Calculations on CuAl2VN4 (Pmn21, orthorhombic) with r2SCAN yield a net moment of 0.00 μB per atom.

With r2SCAN, we obtain for Mg2Pt5Ge (Pbam, orthorhombic) a net moment of 0.00 μB per atom.

With r2SCAN, we obtain for pyrochlore samarium stannate (remark: 4f moments left out) a net moment of 0.00 μB per atom.

With r2SCAN, we obtain for Hf2BN (P-6m2, hexagonal) a net moment of 0.00 μB per atom.

With r2SCAN, we obtain for AcAlN2 (Pmmn, orthorhombic) a net moment of 0.00 μB per atom.

With r2SCAN, we obtain for PdPt3As5P3 (R3, rhombohedral) a net moment of 0.00 μB per atom.

With r2SCAN, we obtain for Zr2Fe3Al (R-3m, rhombohedral) a net moment of 0.00 μB per atom.

Calculations on Mn7O8 (Fm-3m, cubic) with r2SCAN+U (remark: the magnetic order is undecided) yield a net moment of 0.20 μB per atom.

With HSE06, we obtain for Ca4La2Ga5Hf2Si4BO28 (C2) a net moment of 0.00 μB per atom.

Calculations on BaBi(BO3)(TeO3) (R3) with r2SCAN yield a net moment of 0.00 μB per atom.

Calculations on Mg22Ti6O27 (Cmmm, orthorhombic) with r2SCAN (remark: the magnetic order is undecided) yield a net moment of 0.01 μB per atom.

With r2SCAN, we obtain for NaCr2O4 (Fd-3m) a net moment of 0.71 μB per atom.

With r2SCAN, we obtain for Ni3Sn8 (P4/mmm, tetragonal) a net moment of 0.00 μB per atom.

With r2SCAN, we obtain for Sr2ZnTiO5 (Ima2) a net moment of 0.00 μB per atom.

With r2SCAN, we obtain for K2Nb4WO9 (P4mm, tetragonal) a net moment of 0.00 μB per atom.

Calculations on calcium iridate (CaIrO3) (Pbam, orthorhombic) with r2SCAN (remark: the magnetic order is undecided) yield a net moment of 0.01 μB per atom. Experiment gives CaIrO3 (Cmcm) a saturation moment per atom of 0.008 μB (polycrystal, 5 K, SQUID magnetometry).

Calculations on LiNbSeS (R3m, rhombohedral) with r2SCAN+rVV10 yield a net moment of 0.00 μB per atom.

Calculations on MoSeS (Cm) with r2SCAN yield a net moment of 0.00 μB per atom.

Calculations on PtCu3N (Pm-3m, cubic) with r2SCAN yield a net moment of 0.00 μB per atom.

With r2SCAN, we obtain for Mn5SiB2 (I4/mcm) a net moment of 1.21 μB per atom. Experimentally, Mn5SiB2 (I4/mcm) has a saturation moment per atom of 0.7662 μB (polycrystal, 5 K, SQUID magnetometry).

With r2SCAN, we obtain for MoPd2 (P2/m, monoclinic) a net moment of 0.00 μB per atom.

With r2SCAN, we obtain for trivanadium silicide (V3Si) (P42/n, tetragonal) a net moment of 0.00 μB per atom.

With HSE06, we obtain for AgScHfSe2S2 (P4122, tetragonal) a net moment of 0.00 μB per atom.

Calculations on Ba3Ir2O9 (R-3c) with r2SCAN+rVV10 yield a net moment of 0.00 μB per atom.

Calculations on CaBi2O4 (P42/mbc, tetragonal) with r2SCAN yield a net moment of 0.00 μB per atom.

Calculations on GdAl35N36 (P3m1, trigonal) with r2SCAN (remark: the magnetic order is undecided) yield a net moment of 0.10 μB per atom.

Calculations on K2Zr2W13Bi2 (P4/nmm, tetragonal) with r2SCAN+rVV10 yield a net moment of 0.00 μB per atom.

With r2SCAN, we obtain for B9C3N8 (R-3m) a net moment of 0.00 μB per atom.

Calculations on CuGa3P2Se2 (P-4m2, tetragonal) with r2SCAN yield a net moment of 0.00 μB per atom.

With r2SCAN, we obtain for Y2NiS (Cmcm, orthorhombic) a net moment of 0.00 μB per atom.

With r2SCAN+U, we obtain for CaVO(PO4) (C2/c) (remark: the magnetic order is undecided) a net moment of 0.00 μB per atom.

With r2SCAN, we obtain for SrCa2O3 (P-3m1, trigonal) a net moment of 0.00 μB per atom.